DFT (LDA) run on L12 NpGa3 finished: magnetic moment = 0.00 μB per atom
DFT-PBEsol run on Sc4Mn2Fe2Si3Ge (Pm) finished: magnetic moment = 0.40 μB per atom
r2SCAN+rVV10 run on ordered CrSCl0.5I0.5 (Pmm2) finished: magnetic moment = 1.00 μB per atom
vdW-DF run on Pt5NiP (P4/mmm) finished: magnetic moment = 0.00 μB per atom
DFT-r2SCAN run on Rh6CoCuGa8 (I4/mmm) finished: magnetic moment = 0.08 μB per atom
DFT-PBEsol run on Heusler MnCo2Si (Fm-3m), ε_biax = -1.6% in the (001) plane finished: magnetic moment = 1.25 μB per atom; vs experimental value: unstrained MnCo2Si (L2_1 full Heusler, Fm-3m): saturation moment per atom = 1.268 μB (4 K, neutron diffraction)
DFT-PBEsol run on scheelite-type samarium(III) arsenate, +1.6% (001) biaxial strain, out-of-plane dimension fixed finished: magnetic moment = 0.83 μB per atom
DFT-PBEsol run on RuCo3 (P-6m2) finished: magnetic moment = 1.00 μB per atom
DFT-PBEsol run on NpSO5, sheet finished: magnetic moment = 0.14 μB per atom
DFT-r2SCAN run on IrCo6Ni5 (Cmmm), uniaxially strained by +3% along [001] finished: magnetic moment = 1.31 μB per atom
PBEsol+SOC run on Ni2Mn (P-3m1) (remark: not the ground state) finished: magnetic moment = 1.08 μB per atom
MVS run on Co3RuPtNi3 (Fmmm) finished: magnetic moment = 1.33 μB per atom
DFT (LDA) run on Cu3InO6 (Cmmm) finished: magnetic moment = 0.00 μB per atom
DFT-PBEsol run on LaCuF6 (R-3) finished: magnetic moment = 0.25 μB per atom
DFT (LDA) run on Co4PdNi (P-6m2) finished: magnetic moment = 1.31 μB per atom
OFR2 run on FeTi2Ga2 (P4/mbm), ε_biax = +1.5% in the (001) plane finished: magnetic moment = 0.19 μB per atom